Computed values

HSE03 gives a sheet of BiSbTe$_{3}$ (space group C2/m) (1L nanosheet) a calculated smallest direct gap of 1.258 eV.
HSE06@PBE predicts that the (010) surface of ZrHfO$_{4}$ (space group P2$_{1}$/m) (film thickness 5.2 Å) has a calculated smallest direct gap of 4.736 eV.
DFT-HSE06 predicts that the (010) surface of Al$_{4}$PAsSb$_{2}$ (space group Cm) (film thickness 10.4 Å) has a calculated smallest direct gap of 1.472 eV.
In the lab, GaAlO3 (alloy, R-3c) shows a band gap of 6.45 eV (film, XPS energy-loss onset). DFT-PBE gives the (100) surface of beta-GaAlO$_{3}$ (film thickness 5.8 Å) a calculated smallest direct gap of 3.140 eV.
DFT-HSE06 gives the (110) surface of YAl$_{2}$N$_{3}$ (space group Cmc2$_{1}$) (film thickness 15.0 Å) a calculated smallest direct gap of 3.010 eV.
PBE0@PBE predicts that ZrPtS$_{2}$Se$_{2}$ (space group Pm) has a calculated smallest direct gap of 2.019 eV.
Experimentally, bulk BAs (zinc blende, F-43m) has a smallest direct gap of 4.12 eV (300 K, spectroscopic ellipsometry). HSEsol gives a sheet of BAs (space group P6$_{3}$/mmc) (1L nanosheet) a calculated smallest direct gap of 1.180 eV.
PBEsol0 predicts that the (11$\bar{2}$0) surface of GaAl$_{4}$PAs$_{4}$ (space group R3m) (film thickness 6.0 Å) has a calculated smallest direct gap of 1.626 eV.
PBE0@PBE predicts that the (110) surface of hafnon (HfSiO$_{4}$) (film thickness 4.6 Å) has a calculated smallest direct gap of 6.561 eV.
HSE06@PBE gives the (100) surface of Al$_{5}$P$_{4}$As (space group I$\bar{4}$) (film thickness 4.4 Å) a calculated smallest direct gap of 0.918 eV.
HSE06@PBE gives the (11$\bar{2}$0) surface of SnGeSe$_{2}$ (space group R3m) (film thickness 6.2 Å) a calculated smallest direct gap of 1.479 eV.
In the lab, CuAlTe2 (I-42d) shows a band gap of 2.06 eV (approximate). DFT-HSE06 predicts that chalcopyrite CuAlTe$_{2}$ has a calculated smallest direct gap of 1.950 eV.
HSE06@PBE predicts that a (100) film of CsCNS (t ≈ 8 Å, outermost S atoms replaced with Te) has a calculated smallest direct gap of 4.345 eV.
As measured, bulk SiO2 (P42/mnm) has an optical gap of 8.75 eV (single crystal, 290 K, optical absorption threshold). HSE06@PBE predicts that the (001) surface of α-cristobalite SiO$_{2}$ (film thickness 8.9 Å) has a calculated smallest direct gap of 5.506 eV.
PBE+D3 predicts that the (010) surface of Ga$_{3}$AlS$_{6}$ (space group Cm) (film thickness 3.7 Å) has a calculated smallest direct gap of 1.384 eV.
In the lab, GeSe (Pnma) shows a smallest direct gap of 1.52 eV (nanostructure, 4 layers, diffuse reflectance). DFT-HSE06 gives a sheet of alpha-GeSe (1L nanosheet) a calculated smallest direct gap of 1.591 eV.
DFT-PBEsol gives Mg$_{3}$Zn$_{2}$CdTe$_{6}$ (space group P31m) a calculated smallest direct gap of 1.290 eV.
Measurements on bulk SiC (cubic, F-43m) find a smallest direct gap of 6.0 eV (300 K). HSE06@PBE gives the (110) surface of 3C-SiC (H-passivated thin film, t = 9.3 Å) a calculated smallest direct gap of 2.971 eV.
PBE0@PBE gives InAl$_{2}$GaAs$_{3}$Sb (space group Cm) a calculated smallest direct gap of 1.856 eV.
HSE06@PBE gives the (010) surface of Ga$_{3}$AlPAs$_{3}$ (space group Cm) (film thickness 6.0 Å) a calculated smallest direct gap of 1.139 eV.
HSE06@PBE gives behierite (BTaO$_{4}$) a calculated smallest direct gap of 5.675 eV.
r2SCAN+rVV10 predicts that a sheet of Mo$_{2}$Te$_{3}$S (space group Cm) (2-layer) has a calculated smallest direct gap of 0.809 eV.
HSE06@PBE predicts that Cs$_{2}$PtC$_{2}$ (space group P$\bar{3}$m1) has a calculated smallest direct gap of 2.073 eV.
DFT-PBE predicts that the (010) surface of Pb$_{3}$Se$_{2}$Te (space group C2/m) (film thickness 20.2 Å) has a calculated smallest direct gap of 0.472 eV.